rock-salt MnO in Fm-3m, (001) surface, 4.3 Å film / PBEsol (remark: not the ground state) / E$_{vac}$ − E$_{F}$ 3.09 eV
ordered GaP$_{0.6}$As$_{0.4}$ in I-4m2 / PBE / lattice parameter a 3.961 Å / lattice parameter c 27.96 Å / calculated density 4.477 g/cm³ / average nearest-neighbor distance 2.412 Å / shortest nearest-neighbor distance 2.399 Å
Mg$_{2}$SnSiN$_{4}$ in I-4 / PBEsol / lowest optical-branch frequency at the BZ center (negative for an imaginary mode) 225.8 cm^-1
MoSiC$_{2}$ in P3m1, (11-20) surface, thickness t = 4.6 Å / r2SCAN / surface formation energy 2.02 J/m^2
Ga in Cmce, (010) surface, 15.3 Å film / LDA / theoretical band gap 0.00 eV [lab value: bulk Ga (Cmce): band gap 0 eV (a metal, no gap)]
ordered Mg$_{0.25}$Zn$_{0.75}$O in R3m, neutral zinc-site vacancy (site 3 of 3), cell size N$_{atoms}$ = 32 / optB88-vdW / net spin magnetization integrated over the cell 1.987 μB / largest local spin magnetic moment μ$_{spin}$ 0.428 μB
fcc Pt, cadmium substitutional, 1 of 27 replaced / PBE / ΔE$_{sub}$ -0.69 eV
L11 PtCu in R-3m / PBEsol / enthalpy of formation -0.16 eV/atom